Calculated properties

According to rev-vdW-DF2, Y2BiO2 (yttrium bismuth oxide) (space group I4/mmm, no. 139) (+2.4% biaxial strain in the (100) plane) (remark: without LO-TO splitting) has an ω_max(Γ) of 513 cm⁻¹.
According to r2SCAN, In3AsSb2 (space group P3m1, no. 156) has a ρ of 5.567 g/cm3, a mean nearest-neighbour distance of 2.740 Å, a lattice constant a of 4.534 Å, a length of lattice vector c of 11.11 Å and a mean bond length between the As site and its 4 nearest neighbours of 2.711 Å.
According to optPBE-vdW, HfO2 (space group Pca21) has a cell volume per atom of 11.3 Å^3/atom. In the lab, HfO2 (P21/c) shows a volume of 11.53 Å³/atom (diffraction).
According to PBEsol, Cd3MgSeTe3 (space group Amm2, no. 38) has a θD from the mean sound velocity of 169.4 K.
At the PBEsol level, Cd2Br5Cl (space group C2, no. 5) shows a cell volume per atom of 35.9 Å^3/atom.
At the r2SCAN level, Li3SbSe4 (space group I-42m, no. 121) shows a ρ of 3.756 g/cm3, a mean nearest-neighbour distance of 2.522 Å, a lattice constant a of 5.972 Å, a length of lattice vector c of 11.37 Å and a mean bond length between the Se site and its 4 nearest neighbours of 2.546 Å.
According to PBEsol, FrAuSe (francium gold selenide) (space group Cmcm, no. 63) (remark: doubtful) has a static dielectric constant ε0 of 8.9.
At the MACE-MPA-0 (machine-learned potential) level, BaMn2Sb2 (barium manganese antimonide) (space group I4/mmm, no. 139) (+3% uniaxial strain along [100]) (remark: not the ground state; without LO-TO splitting) shows an ω_max(Γ) of 168 cm⁻¹.
At the LDA level, CdBeGeS2O2 (space group C2, no. 5) shows a formation energy from the elements of -1.37 eV atom⁻¹.
At the PBEsol level, MoPt2Cu (space group Pmmm) shows a νH of 0.309, a polycrystalline P-wave velocity of 5.115 km s⁻¹, a transverse elastic wave velocity in the polycrystal of 2.691 km s⁻¹ and a θD from the mean sound velocity of 370.5 K.
At the WC level, Nb3In intermetallic (space group Cmcm, no. 63) shows a DOS within ~0.2 eV of EF of 0.718 states/eV per atom.
According to r2SCAN, ZrNiCuAl intermetallic (space group P-3m1, no. 164) has an electrical resistivity at 300 K of 29.2 μΩ-cm.
At the PET-MAD-S 1.6 (machine-learned potential) level, wurtz-stannite CZSiS (-1.5% biaxial strain in the (001) plane) shows an energy relative to the unstrained structure of 4.152 meV/atom and a ⟨σ∥⟩ (tension positive) of -2.514 GPa.
According to PBEsol, V2CuAl intermetallic (space group I4/mmm, no. 139) has a lowest zone-center optical phonon frequency (negative if imaginary) of 196.0 cm⁻¹.
According to LDA, SbGaTe3 (space group P21/m) has a lowest zone-center optical phonon frequency (negative if imaginary) of 20.38 cm⁻¹.
According to LDA (VWN), Co2PdPt (space group P4/mmm) has a net magnetic moment μ of 1.12 μB/atom.
According to PBEsol, RbCaIrH6 (rubidium calcium iridium hydride) (space group F-43m, no. 216) has a νH of 0.381, a polycrystalline P-wave velocity of 3.274 km s⁻¹, a transverse elastic wave velocity in the polycrystal of 1.433 km s⁻¹ and a θD from the mean sound velocity of 207.6 K.
At the r²SCAN+SOC level, Zr3N (zirconium nitride) (space group P6322, no. 182) shows a cell volume per atom of 18.3 Å^3/atom.
According to PBEsol, MgNaAsO4 (space group I-4, no. 82) (remark: without LO-TO splitting) has an ω_max(Γ) of 827 cm⁻¹.
At the PET-OMat-S (machine-learned potential) level, MgIn2Hf3Ir6 (space group Immm) shows a compression modulus of 191 GPa.
According to PBEsol, Hf4AlSnC2 (hafnium aluminum tin carbide) (space group P-6m2, no. 187) has a DOS within ~0.2 eV of EF of 0.303 states/eV per atom, an isotropic shear modulus μ (Hill approximation) of 104.2 GPa, an E_VRH of 252.9 GPa, a stiffness matrix element C11 of 285.8 GPa, a stiffness matrix element C12 of 72.80 GPa and a stiffness matrix element C13 of 85.69 GPa.
At the optB86b-vdW level, Sc2GeTe4 (space group R-3m, no. 166) shows a DOS within ~0.2 eV of EF of 0.927 states/eV per atom.
At the rMGGAC level, MgFeGa intermetallic (space group I4mm, no. 107) (remark: not the ground state) shows a net magnetic moment μ of 0.69 μB/atom.
At the HSE06 level, RbKZnSn intermetallic (space group P21/m, no. 11) (+3.6% biaxial strain in the (001) plane) shows a cell volume per atom of 39.5 Å^3/atom.
At the PBEsol level, W2SiGe (space group P2/m, no. 10) shows a mean bond length between the W site and its 12 nearest neighbours of 2.811 Å.
At the TASK level, NaC2N2Br (space group C2/m) (remark: doubtful) shows a hole conductivity effective mass (directional harmonic mean) of 1.845 m_e.
According to PET-OMAD-S (machine-learned potential), ZrPdSi (zirconium palladium silicide) (space group P-6m2, no. 187) has an isotropic shear modulus μ (Hill approximation) of 67.96 GPa, an E_VRH of 177.1 GPa, a stiffness matrix element C11 of 279.1 GPa, a stiffness matrix element C12 of 134.7 GPa, a stiffness matrix element C13 of 110.2 GPa and a stiffness matrix element C33 of 156.7 GPa.
According to PET-MAD-S 1.6 (machine-learned potential), GaB7N8 (space group P3m1) has a mixing enthalpy with respect to P63mc GaN and P63mc BN of 167.4 meV/atom.
At the HSE06 level, SrCaRh3Mg intermetallic (space group R3m, no. 160) shows a computed energy gap of 0.00 eV.
According to LDA, LuYO3 (space group P2/m) has a hole conductivity effective mass (directional harmonic mean) of 0.888 m_e.
At the r²SCAN+rVV10 level, HfTaGa intermetallic (space group P4/nmm, no. 129) shows a DOS within ~0.2 eV of EF of 0.691 states/eV per atom.
According to evGW0@PBEsol, HgBe3S2Se2 (space group Fmm2, no. 42) has a computed energy gap of 3.05 eV.